Simulation summary

According to r²SCAN+rVV10, Bi2Cs3O12Ta3 [R-3m] has an atomic volume of 20 Å3/atom. According to r²SCANh, monoclinic Al2O4Sr has an atomic volume of 14 Å3/atom. In experiments on Al2O4Sr (P21), the volume is 13.71 Å³/atom (diffraction). At the r²SCAN level, S18Sc17Se18Sn [P1] shows an atomic volume of 22 Å3/atom. According to r²SCAN+rVV10, In5MgSc4Te10 [C2/m] has an atomic volume of 30 Å3/atom. At the r²SCANh level, Ag48PbS23 [Amm2] shows an atomic volume of 21 Å3/atom. According to r²SCAN, CaPtSn [P-62m] has an atomic volume of 22 Å3/atom. At the r²SCAN level, N3ScZr2 [P-3m1] shows an atomic volume of 12 Å3/atom. At the r²SCAN+rVV10 level, Al2H2Mg7Mo4N18W4 [P-3m1] shows an atomic volume of 10 Å3/atom. At the r²SCAN+rVV10 level, As2CdSn [Pbam] shows an atomic volume of 28 Å3/atom. At the r²SCAN+U level, Al3MoO6 [P21/m] shows an atomic volume of 10 Å3/atom. According to r²SCAN, RbMgBi [P4/nmm] has an atomic volume of 36 Å3/atom. According to r²SCAN, F6SiTl2 [P63mc] has an atomic volume of 16 Å3/atom. According to r²SCAN, Re2Ta3 [I4/mmm] has an atomic volume of 17 Å3/atom. According to r²SCAN+rVV10, LiLu2CuSe4 [P2/m] has an atomic volume of 22 Å3/atom. At the r²SCAN level, La2AgSbO6 [P21/c] shows an atomic volume of 14 Å3/atom. At the HSE06 level, AlMgN3Sn [Cc] shows an atomic volume of 13 Å3/atom.